We ran DD-PBE0 on orthorhombic Zn$_4$SSe$_2$Te (Pmm2, no. 25) and found that its calculated E$_{gap}$ is 2.05 eV.
We ran HSE06 on Au3AgBi2 (I4/mmm) and found that its calculated E$_{gap}$ is 0.00 eV.
When BaMg2Bi2O8 (R-3) is calculated with GW (G₀W₀@HSE06), the calculated E$_{gap}$ is 3.28 eV.
We ran HSE06+D3(BJ) on As3SbSe2Te4 (R3m) and found that its calculated E$_{gap}$ is 0.31 eV.
We ran HISS on rhombohedral Lu$_2$PbI$_2$ (R$\bar{3}$m, no. 166) (-2.25% (0001) biaxial strain, out-of-plane dimension fixed) and found that its calculated E$_{gap}$ is 0.28 eV.
We ran HISS+SOC on WMoSiGe3 (Cm) and found that its calculated E$_{gap}$ is 0.00 eV.
When monoclinic AgAuS$_2$ (C2/m, no. 12) (uniaxial strain ε = -1% along [100]) is calculated with LDA, the calculated E$_{gap}$ is 0.00 eV.
When rhombohedral In$_3$GaPSb$_3$ (R3m, no. 160) is calculated with HSEsol, the calculated E$_{gap}$ is 0.00 eV.
When Nb2O5 (C2/m) (+1.6% uniaxial strain along [100]) is calculated with DD-r²SCANH, the calculated E$_{gap}$ is 5.11 eV. Experimentally, unstrained Nb2O5 (orthorhombic, Pbam) has a band gap of 3.5 eV.
We ran LDA on monoclinic Tl$_3$TeBr (C2/m, no. 12) and found that its calculated E$_{gap}$ is 0.49 eV.
We ran PBEsol on D019 WCo3 (P63/mmc) (-3% uniaxial strain along [0001], other dimensions held) and found that its calculated E$_{gap}$ is 0.00 eV.
We ran PBEsol on monoclinic LuGa$_3$SiGe$_3$O$_{14}$ (C2/m, no. 12) and found that its calculated E$_{gap}$ is 1.30 eV.
When monoclinic titanium tritelluride (P2$_1$/m, no. 11) (pressurized to 4 GPa) is calculated with rVV10, the calculated E$_{gap}$ is 0.00 eV.
We ran HSE06+D3(BJ) on CuAlSe2 (Pm) (at 0.5 GPa) and found that its calculated E$_{gap}$ is 2.04 eV. Experimentally, CuAlSe2 (I-42d) at ambient pressure has a band gap of 2.5 eV (optical absorption and thermoreflectance).
We ran r2SCAN on tetragonal KAlSiO$_4$ (I$\bar{4}$, no. 82) ((110)-plane biaxial strain: +1.2%) and found that its calculated E$_{gap}$ is 5.24 eV.
We ran OFR2 on orthorhombic TaW (Cmme, no. 67) and found that its calculated E$_{gap}$ is 0.00 eV.
We ran HSE06 on monoclinic NiCu$_3$ (C2/m, no. 12) and found that its calculated E$_{gap}$ is 0.00 eV. Experimentally, Cu0.75Ni0.25 (alloy, Fm-3m) has a band gap of 0 eV (metallic, no gap).
We ran HSE06+D3(BJ) on orthorhombic BiAs$_3$S$_6$ (Pmc2$_1$, no. 26) and found that its calculated E$_{gap}$ is 1.65 eV.
We ran SCAN+rVV10 on Zr2TaNbGe2 (Immm) (+3% biaxial strain in the (001) plane) and found that its calculated E$_{gap}$ is 0.00 eV.
We ran revTPSS on cubic Y$_4$Se$_3$S (Pm$\bar{3}$m, no. 221) and found that its calculated E$_{gap}$ is 0.00 eV.
We ran HSE12s on HfMo2N (P4/nmm) and found that its calculated E$_{gap}$ is 0.00 eV.
When YBO3 (P21/m) is calculated with LDA, the calculated E$_{gap}$ is 4.35 eV.
We ran LDA on Pt2SSe (P-4m2) (-3% uniaxial strain along [110]) and found that its calculated E$_{gap}$ is 0.17 eV.
We ran r²SCAN+rVV10 on monoclinic Li$_2$SnPbBr$_6$ (Pm, no. 6) and found that its calculated E$_{gap}$ is 2.71 eV.
When cubic zinc(II) selenide (+3% strain along the [001] axis, no transverse cell relaxation) is calculated with HSE06, the calculated E$_{gap}$ is 2.25 eV. Experimentally, unstrained ZnSe (F-43m) has a band gap of 2.8 eV (0 K).
When hexagonal MoRu$_3$ (P6$_3$/mmc, no. 194) is calculated with WC, the calculated E$_{gap}$ is 0.00 eV.
When cubic PtSi$_2$ (Fm$\bar{3}$m, no. 225) is calculated with AM05, the calculated E$_{gap}$ is 0.00 eV.
When rhombohedral SrGa$_3$ (R$\bar{3}$m, no. 166) is calculated with r2SCAN, the calculated E$_{gap}$ is 0.00 eV.
We ran HSE06 on NiP2 (Pnnm) (on the lattice of NiAs2) and found that its calculated E$_{gap}$ is 0.00 eV. In the lab, unstrained NiP2 (monoclinic, C2/c) shows a band gap of 0.5 eV (polycrystal, thermal gap extrapolated to 0 K, resistivity vs temperature).
We ran PBEsol on orthorhombic W$_5$Au (Cmmm, no. 65) (lattice fixed to that of Ta$_5$Au) and found that its calculated E$_{gap}$ is 0.00 eV.
When trigonal SrCaAu$_2$Ga$_2$ (P$\bar{3}$m1, no. 164) (uniaxial strain ε = +1.5% along [1$\bar{1}$00]) is calculated with PBEsol, the calculated E$_{gap}$ is 0.00 eV.
When AlB3P2Sb2 (Cmm2) is calculated with LAK (remark: doubtful: the gap is so narrow that the bands may be crossed or inverted), the calculated E$_{gap}$ is 0.14 eV.